[PET-OMat-S (machine-learned potential)] Cd5MgS2Se4 [P3m1]: G_Hill = 16.01 GPa, isotropic Young's modulus in the Voigt–Reuss–Hill (VRH) scheme = 43.12 GPa, elastic stiffness constant C11 = 68.93 GPa, elastic stiffness constant C12 = 38.61 GPa, elastic stiffness constant C13 = 32.44 GPa, elastic stiffness constant C33 = 77.45 GPa
[PET-OMAD-S (machine-learned potential)] IrAl3 [Pm-3m]: G_Hill = 44.63 GPa, isotropic Young's modulus in the Voigt–Reuss–Hill (VRH) scheme = 124.4 GPa, structural energy difference relative to the Pmm2 form = -6.08 meV atom⁻¹, Poisson's ratio (Voigt–Reuss–Hill average) = 0.394, longitudinal acoustic velocity (polycrystalline average) = 5.664 km s⁻¹, shear sound speed (polycrystalline) = 2.372 km s⁻¹
[SevenNet-0 (machine-learned potential)] ordered In1.5Al0.5O3 [R-3], R3 ordering, 12% unlike pairs: G_Hill = 58.99 GPa, isotropic Young's modulus in the Voigt–Reuss–Hill (VRH) scheme = 158.0 GPa, ω_max(Γ) of the simulation cell = 612.5 cm^-1, energy relative to the R3 ordering with 50% unlike pairs = 12.46 meV atom⁻¹, Poisson's ratio (Voigt–Reuss–Hill average) = 0.339, longitudinal acoustic velocity (polycrystalline average) = 6.152 km s⁻¹
[GFN1-xTB (tight binding)] In5AlP6 [P3m1]: G_Hill = 26.17 GPa, isotropic Young's modulus in the Voigt–Reuss–Hill (VRH) scheme = 69.56 GPa, elastic stiffness constant C11 = 103.8 GPa, elastic stiffness constant C12 = 50.93 GPa, elastic stiffness constant C13 = 43.06 GPa, elastic stiffness constant C33 = 130.1 GPa
[EAM (force field)] hcp Ag: G_Hill = 36.15 GPa, isotropic Young's modulus in the Voigt–Reuss–Hill (VRH) scheme = 97.12 GPa, E − E_fcc = 0.33 meV atom⁻¹, Poisson's ratio (Voigt–Reuss–Hill average) = 0.343, longitudinal acoustic velocity (polycrystalline average) = 3.803 km s⁻¹, shear sound speed (polycrystalline) = 1.858 km s⁻¹; vs measured: Ag (Fm-3m): shear modulus = 28 GPa (approximate), Young's modulus = 83 GPa (bulk reference value), Poisson's ratio = 0.364 (296 K, annealed, >99.9% purity), longitudinal speed of sound = 3600 m/s (typical value), transverse speed of sound = 1.59 km/s (polycrystal, 293 K)
[DFT-LDA] In2TeSe [R3m] (remark: doubtful): G_Hill = 14.25 GPa, isotropic Young's modulus in the Voigt–Reuss–Hill (VRH) scheme = 36.49 GPa, elastic stiffness constant C11 = 63.50 GPa, elastic stiffness constant C12 = 20.43 GPa, elastic stiffness constant C13 = 15.47 GPa, elastic stiffness constant C33 = 33.44 GPa
[SevenNet-0 (machine-learned potential)] TiSiC2 [R3m]: G_Hill = 68.47 GPa, isotropic Young's modulus in the Voigt–Reuss–Hill (VRH) scheme = 183.5 GPa, elastic stiffness constant C11 = 315.4 GPa, elastic stiffness constant C12 = 144.8 GPa, elastic stiffness constant C13 = 129.7 GPa, elastic stiffness constant C33 = 282.1 GPa
[PBE+D3(BJ)] BiSbTe3 [C2/m]: G_Hill = 23.99 GPa, isotropic Young's modulus in the Voigt–Reuss–Hill (VRH) scheme = 59.47 GPa
[PBE+D3(BJ)] AlSb [F-43m]: G_Hill = 29.50 GPa, isotropic Young's modulus in the Voigt–Reuss–Hill (VRH) scheme = 75.04 GPa, elastic stiffness constant C11 = 81.75 GPa, elastic stiffness constant C12 = 41.43 GPa, elastic stiffness constant C44 = 38.07 GPa; vs measured: shear modulus = 31.1 GPa (zincblende, isotropic polycrystal average), Young's modulus = 83 GPa (polycrystal, 298 K), C11 = 87.69 GPa (single crystal, 298 K), C12 = 44.27 GPa (single crystal, 300 K), C44 = 41.5 GPa (single crystal, 298 K, adiabatic)
[SevenNet-l3i5 (machine-learned potential)] BaSrAs [I4/mmm]: G_Hill = 11.42 GPa, isotropic Young's modulus in the Voigt–Reuss–Hill (VRH) scheme = 29.37 GPa, elastic stiffness constant C11 = 36.57 GPa, elastic stiffness constant C12 = 6.32 GPa, elastic stiffness constant C13 = 16.42 GPa, elastic stiffness constant C33 = 71.58 GPa
[MACE-MPA-0 (machine-learned potential)] TiTa2Ge2Si4 [C2]: G_Hill = 131.9 GPa, isotropic Young's modulus in the Voigt–Reuss–Hill (VRH) scheme = 324.1 GPa, Poisson's ratio (Voigt–Reuss–Hill average) = 0.229, longitudinal acoustic velocity (polycrystalline average) = 6.723 km s⁻¹, shear sound speed (polycrystalline) = 3.988 km s⁻¹, Θ_D (elastic) = 535.0 K
[PET-OMat-S (machine-learned potential)] Ag3Cu2NiAl2 [Amm2]: G_Hill = 27.80 GPa, isotropic Young's modulus in the Voigt–Reuss–Hill (VRH) scheme = 77.26 GPa, Poisson's ratio (Voigt–Reuss–Hill average) = 0.390, longitudinal acoustic velocity (polycrystalline average) = 4.384 km s⁻¹, shear sound speed (polycrystalline) = 1.864 km s⁻¹, Θ_D (elastic) = 256.6 K
[PET-OMat-S (machine-learned potential)] Ru3Cu [Pmm2]: G_Hill = 112.4 GPa, isotropic Young's modulus in the Voigt–Reuss–Hill (VRH) scheme = 293.8 GPa, Poisson's ratio (Voigt–Reuss–Hill average) = 0.307, longitudinal acoustic velocity (polycrystalline average) = 5.965 km s⁻¹, shear sound speed (polycrystalline) = 3.147 km s⁻¹, Θ_D (elastic) = 440.8 K
[PET-OMAD-S (machine-learned potential)] AgCuAl6 [P4/mmm]: G_Hill = 31.01 GPa, isotropic Young's modulus in the Voigt–Reuss–Hill (VRH) scheme = 83.29 GPa, elastic stiffness constant C11 = 123.6 GPa, elastic stiffness constant C12 = 70.38 GPa, elastic stiffness constant C13 = 66.95 GPa, elastic stiffness constant C33 = 140.9 GPa
[PET-MAD-S 1.6 (machine-learned potential)] InAlPAs [Pmm2]: G_Hill = 34.44 GPa, isotropic Young's modulus in the Voigt–Reuss–Hill (VRH) scheme = 88.23 GPa, Poisson's ratio (Voigt–Reuss–Hill average) = 0.281, estimated Vickers hardness (empirical correlation) = 5.200 GPa, longitudinal acoustic velocity (polycrystalline average) = 5.160 km s⁻¹, shear sound speed (polycrystalline) = 2.848 km s⁻¹
[PET-OMat-S (machine-learned potential)] Sr3Ru2S7 [C2/m]: G_Hill = 19.51 GPa, isotropic Young's modulus in the Voigt–Reuss–Hill (VRH) scheme = 52.95 GPa, Poisson's ratio (Voigt–Reuss–Hill average) = 0.357, longitudinal acoustic velocity (polycrystalline average) = 4.492 km s⁻¹, shear sound speed (polycrystalline) = 2.117 km s⁻¹, Θ_D (elastic) = 253.5 K
[r2SCAN+D3(BJ)-ATM] ZrSiO4 [Cmmm]: G_Hill = 134.1 GPa, isotropic Young's modulus in the Voigt–Reuss–Hill (VRH) scheme = 343.5 GPa; vs measured: ZrSiO4 (phase not stated): shear modulus = 109 GPa (isotropic average); ZrSiO4 (zircon, I41/amd): Young's modulus = 210 GPa (ceramic, sintered, 5-15% porosity)
[DFT-LDA] Li2ClBr [R-3m]: G_Hill = 23.99 GPa, isotropic Young's modulus in the Voigt–Reuss–Hill (VRH) scheme = 59.07 GPa, elastic stiffness constant C11 = 69.24 GPa, elastic stiffness constant C12 = 21.10 GPa, elastic stiffness constant C13 = 19.96 GPa
[RPBE] Ga3P2Sb [I-4m2]: G_Hill = 39.01 GPa, isotropic Young's modulus in the Voigt–Reuss–Hill (VRH) scheme = 96.05 GPa, elastic stiffness constant C11 = 119.2 GPa, elastic stiffness constant C12 = 19.14 GPa, elastic stiffness constant C13 = 40.49 GPa
[SevenNet-0 (machine-learned potential)] Ag2CuSn [Pmn21]: G_Hill = 11.98 GPa, isotropic Young's modulus in the Voigt–Reuss–Hill (VRH) scheme = 34.35 GPa
[rigid-ion Morse (force field)] SrCaZr2O6 [P4/mmm]: G_Hill = 98.66 GPa, isotropic Young's modulus in the Voigt–Reuss–Hill (VRH) scheme = 251.0 GPa, elastic stiffness constant C11 = 415.0 GPa, elastic stiffness constant C12 = 68.60 GPa, elastic stiffness constant C13 = 67.56 GPa, elastic stiffness constant C33 = 415.5 GPa
[GGA-PBEsol] Ge2Si [P3m1]: G_Hill = 53.87 GPa, isotropic Young's modulus in the Voigt–Reuss–Hill (VRH) scheme = 131.3 GPa, elastic stiffness constant C11 = 157.4 GPa, elastic stiffness constant C12 = 43.60 GPa, elastic stiffness constant C13 = 33.03 GPa
[MACE-MPA-0+D3(BJ) (machine-learned potential)] Sr2HfSnO6 [P4/m]: G_Hill = 92.89 GPa, isotropic Young's modulus in the Voigt–Reuss–Hill (VRH) scheme = 231.4 GPa, elastic stiffness constant C11 = 248.7 GPa, elastic stiffness constant C12 = 92.76 GPa, elastic stiffness constant C13 = 91.84 GPa, elastic stiffness constant C33 = 322.6 GPa
[PET-MAD-S 1.6 (machine-learned potential)] BaZn2Si2 [Imm2]: G_Hill = 35.75 GPa, isotropic Young's modulus in the Voigt–Reuss–Hill (VRH) scheme = 89.25 GPa
[DFT-LDA] cubic SrTiO3: G_Hill = 125.2 GPa, isotropic Young's modulus in the Voigt–Reuss–Hill (VRH) scheme = 310.8 GPa, elastic stiffness constant C11 = 382.1 GPa, elastic stiffness constant C12 = 109.8 GPa, elastic stiffness constant C44 = 118.3 GPa; vs measured: shear modulus = 117 GPa (perovskite, isotropic aggregate), Young's modulus = 285 GPa, C11 = 317.6 GPa (cubic perovskite, single crystal, 295 K), C12 = 103 GPa (cubic perovskite, 298 K), C44 = 127 GPa (cubic)
[rigid-ion Morse (force field)] CoZn2O3 [Cm]: G_Hill = 36.10 GPa, isotropic Young's modulus in the Voigt–Reuss–Hill (VRH) scheme = 99.71 GPa, Poisson's ratio (Voigt–Reuss–Hill average) = 0.381, longitudinal acoustic velocity (polycrystalline average) = 5.801 km s⁻¹, shear sound speed (polycrystalline) = 2.542 km s⁻¹, Θ_D (elastic) = 375.6 K
[MS2] clausthalite (PbSe): G_Hill = 30.25 GPa, isotropic Young's modulus in the Voigt–Reuss–Hill (VRH) scheme = 76.57 GPa, elastic stiffness constant C11 = 138.9 GPa, elastic stiffness constant C12 = 12.28 GPa, elastic stiffness constant C44 = 17.53 GPa; vs measured: shear modulus = 26.2 GPa (isotropic average of measured elastic constants), Young's modulus = 66.9 GPa (clausthalite), C11 = 117.8 GPa (cubic, single crystal, 298 K), C12 = 19.7 GPa (rock salt, 77.4 K), C44 = 16 GPa (cubic)
[MACE-MPA-0 (machine-learned potential)] Mn2Si5 [P4/mmm]: G_Hill = 76.70 GPa, isotropic Young's modulus in the Voigt–Reuss–Hill (VRH) scheme = 196.3 GPa, elastic stiffness constant C11 = 229.3 GPa, elastic stiffness constant C12 = 91.64 GPa, elastic stiffness constant C13 = 100.4 GPa, elastic stiffness constant C33 = 308.7 GPa
[PET-OMat-S (machine-learned potential)] C15 HfNi2 [Fd-3m]: G_Hill = 69.87 GPa, isotropic Young's modulus in the Voigt–Reuss–Hill (VRH) scheme = 184.8 GPa, elastic stiffness constant C11 = 248.3 GPa, elastic stiffness constant C12 = 136.3 GPa, elastic stiffness constant C44 = 80.99 GPa, Poisson's ratio (Voigt–Reuss–Hill average) = 0.323
[PET-OMat-S (machine-learned potential)] PtBi [Pm-3m]: G_Hill = 13.79 GPa, isotropic Young's modulus in the Voigt–Reuss–Hill (VRH) scheme = 39.68 GPa, structural energy difference relative to the P63/mmc form = 228.9 meV atom⁻¹, Poisson's ratio (Voigt–Reuss–Hill average) = 0.439, longitudinal acoustic velocity (polycrystalline average) = 2.866 km s⁻¹, shear sound speed (polycrystalline) = 0.947 km s⁻¹
[Stillinger-Weber (force field)] Cd3Hg2S4Se [R3m]: G_Hill = 31.68 GPa, isotropic Young's modulus in the Voigt–Reuss–Hill (VRH) scheme = 81.16 GPa, elastic stiffness constant C11 = 107.9 GPa, elastic stiffness constant C12 = 40.44 GPa, elastic stiffness constant C13 = 37.14 GPa, elastic stiffness constant C33 = 110.6 GPa
[PET-OMAD-S (machine-learned potential)] CaIn2Sn [P4/mmm]: G_Hill = 22.07 GPa, isotropic Young's modulus in the Voigt–Reuss–Hill (VRH) scheme = 56.88 GPa, elastic stiffness constant C11 = 73.31 GPa, elastic stiffness constant C12 = 31.45 GPa, elastic stiffness constant C13 = 31.55 GPa, elastic stiffness constant C33 = 67.69 GPa